When TaSnS3Te [P3m1, #156] is calculated with optB88-vdW, the D(E) averaged from about 0.2 eV below to about 0.2 eV above EF is 0.505 states/eV per atom. When NbOS [Pmn21] is calculated with SCAN, the D(E) averaged from about 0.2 eV below to about 0.2 eV above EF is 0.439 states/eV per atom. When MnRu3B2C2 [P-6m2] is calculated with DFT (PBEsol), the D(E) averaged from about 0.2 eV below to about 0.2 eV above EF is 0.708 states/eV per atom. When ordered TaS0.5Se1.5 [P3m1, #156] is calculated with PBE+D3(BJ), the D(E) averaged from about 0.2 eV below to about 0.2 eV above EF is 0.767 states/eV per atom. When CrMoS6 [P4/mmm, #123] (at 4 GPa) is calculated with DFT (PBEsol) (remark: doubtful), the D(E) averaged from about 0.2 eV below to about 0.2 eV above EF is 0.948 states/eV per atom. When HfZr2MoC2N2 [Cm] (+2.25% biaxial strain in the (001) plane, other dimensions held) is calculated with DFT (PBEsol), the D(E) averaged from about 0.2 eV below to about 0.2 eV above EF is 0.539 states/eV per atom, the elastic strain energy is 19.80 meV atom⁻¹ and the average in-plane stress (tensile positive) is 11.15 GPa. When δ-niobium nitride (at 4 GPa) is calculated with WC, the D(E) averaged from about 0.2 eV below to about 0.2 eV above EF is 0.452 states/eV per atom and the mean magnitude of the group velocity on the Fermi surface is 8.556 10⁵ m/s. When Ta6CN2 [P312, #149] is calculated with DFT (PBE), the D(E) averaged from about 0.2 eV below to about 0.2 eV above EF is 0.294 states/eV per atom. We ran DFT (PBEsol) on PtNiGe2 [P21/m, #11] and found that its D(E) averaged from about 0.2 eV below to about 0.2 eV above EF is 0.351 states/eV per atom. When technetium dioxide (TcO2) [P42/mnm, #136] is calculated with DFT (LDA), the D(E) averaged from about 0.2 eV below to about 0.2 eV above EF is 0.607 states/eV per atom. We ran RPBE on SrCu2O3 [Cmmm] (-3% biaxial strain in the (001) plane) and found that its D(E) averaged from about 0.2 eV below to about 0.2 eV above EF is 0.317 states/eV per atom, its elastic strain energy is 29.10 meV atom⁻¹ and its average in-plane stress (tensile positive) is -11.35 GPa. We ran DFT (LDA) on V3MoO6 [R3, #146] (lattice parameters set to Nb3MoO6 values) (remark: doubtful) and found that its D(E) averaged from about 0.2 eV below to about 0.2 eV above EF is 0.386 states/eV per atom, its DOS spin polarization near EF is 23.21 % and its highest spin magnetic moment among all atomic sites is 1.295 μ_B. We ran DFT (PBE) on B2 TiCu [Pm-3m, #221] (initialized in the P4/mmm phase) (remark: doubtful: the cells may be in different spin or electronic states, so their differences needn't come from the stated change) and found that its D(E) averaged from about 0.2 eV below to about 0.2 eV above EF is 0.720 states/eV per atom and its mean magnitude of the group velocity on the Fermi surface is 3.239 10⁵ m/s. We ran WC on delta-Ni5Ga3 and found that its D(E) averaged from about 0.2 eV below to about 0.2 eV above EF is 0.499 states/eV per atom. When rock-salt HfC [Fm-3m] is calculated with DFT (LDA), the D(E) averaged from about 0.2 eV below to about 0.2 eV above EF is 0.144 states/eV per atom, the GH is 197.4 GPa, the Young's modulus (Voigt–Reuss–Hill average) is 475.4 GPa, the elastic constant C11 is 580.6 GPa, the elastic constant C12 is 111.4 GPa and the elastic constant C44 is 175.8 GPa. As measured, HfC (Fm-3m) has a shear modulus of 193 GPa (B1 NaCl), a Young's modulus of 421 GPa (298 K), a C11 of 500 GPa, a C12 of 114 GPa (B1 NaCl, 298 K) and a C44 of 180 GPa. We ran rSCAN on PdAl2 [Fm-3m, #225] and found that its D(E) averaged from about 0.2 eV below to about 0.2 eV above EF is 0.367 states/eV per atom and its mean magnitude of the group velocity on the Fermi surface is 11.06 10⁵ m/s. When PbSi3C3Sn [P3m1, #156] is calculated with DFT (PBEsol), the D(E) averaged from about 0.2 eV below to about 0.2 eV above EF is 0.225 states/eV per atom. When TaZrMo4 [F-43m, #216] (at 10 GPa) is calculated with DFT (r2SCAN), the D(E) averaged from about 0.2 eV below to about 0.2 eV above EF is 0.568 states/eV per atom. When LaPt2Ge2 [I4/mmm] (at 8 GPa) is calculated with RPBE, the D(E) averaged from about 0.2 eV below to about 0.2 eV above EF is 0.600 states/eV per atom. When tistarite (titanium(III) oxide) is calculated with DFT (PBEsol) (remark: doubtful), the D(E) averaged from about 0.2 eV below to about 0.2 eV above EF is 0.412 states/eV per atom. When ordered Hf0.5Ti0.5IrSi2 [Pm, #6] (-3% strain along the [010] axis, no transverse cell relaxation) is calculated with DFT (PBEsol), the D(E) averaged from about 0.2 eV below to about 0.2 eV above EF is 0.544 states/eV per atom, the elastic strain energy is 10.37 meV atom⁻¹ and the σ_uniaxial (tensile > 0) is -7.480 GPa. When HfTa3C4 [C2/m, #12] is calculated with DFT (PBE), the D(E) averaged from about 0.2 eV below to about 0.2 eV above EF is 0.296 states/eV per atom. We ran DFT (PBEsol) on indium bismuthide (InBi) [F-43m, #216] (remark: doubtful) and found that its D(E) averaged from about 0.2 eV below to about 0.2 eV above EF is 0.101 states/eV per atom and its ΔE relative to P4/nmm is 68.98 meV atom⁻¹. When orthorhombic PdSn (-2% isotropic strain within the (100) plane) is calculated with DFT (PBEsol), the D(E) averaged from about 0.2 eV below to about 0.2 eV above EF is 0.243 states/eV per atom and the average in-plane stress (tensile positive) is -2.533 GPa. We ran DFT (LDA) on VPt2S6 [C2/m] and found that its D(E) averaged from about 0.2 eV below to about 0.2 eV above EF is 0.458 states/eV per atom, its DOS spin polarization near EF is 77.55 % and its highest spin magnetic moment among all atomic sites is 1.060 μ_B. When Zr2InC MAX phase [P63/mmc] (+3% biaxial strain in the (0001) plane, other dimensions held) is calculated with DFT (r2SCAN), the D(E) averaged from about 0.2 eV below to about 0.2 eV above EF is 0.271 states/eV per atom, the elastic strain energy is 31.60 meV atom⁻¹ and the average in-plane stress (tensile positive) is 8.679 GPa. We ran DFT (PBE) on anti-CdI2-type dititanium oxide (at 6 GPa) and found that its D(E) averaged from about 0.2 eV below to about 0.2 eV above EF is 0.352 states/eV per atom and its mean magnitude of the group velocity on the Fermi surface is 3.852 10⁵ m/s. When gold (Au) [Im-3m, #229] is calculated with DFT (r2SCAN), the D(E) averaged from about 0.2 eV below to about 0.2 eV above EF is 0.273 states/eV per atom, the mean magnitude of the group velocity on the Fermi surface is 14.65 10⁵ m/s, the elastic constant C11 is 147.3 GPa, the elastic constant C12 is 157.2 GPa and the elastic constant C44 is 56.33 GPa. We ran DFT (PBE) on T′-neodymium cuprate [I4/mmm, #139] and found that its D(E) averaged from about 0.2 eV below to about 0.2 eV above EF is 1.416 states/eV per atom, its DOS spin polarization near EF is 94.19 % and its highest spin magnetic moment among all atomic sites is 2.740 μ_B. Experiment gives it an ordered moment of 1.3 μB (for Nd, roughly, at 0.4 K, by neutron scattering, on a single crystal). When Al2Cu [P-3m1, #164] is calculated with DFT (PBEsol), the D(E) averaged from about 0.2 eV below to about 0.2 eV above EF is 0.226 states/eV per atom and the mean magnitude of the group velocity on the Fermi surface is 10.58 10⁵ m/s. We ran DFT (PBE) on hcp ruthenium and found that its D(E) averaged from about 0.2 eV below to about 0.2 eV above EF is 0.849 states/eV per atom. When Ba2SiVS6 [P-3m1] is calculated with AM05, the D(E) averaged from about 0.2 eV below to about 0.2 eV above EF is 0.382 states/eV per atom, the DOS spin polarization near EF is 95.41 % and the highest spin magnetic moment among all atomic sites is 1.002 μ_B.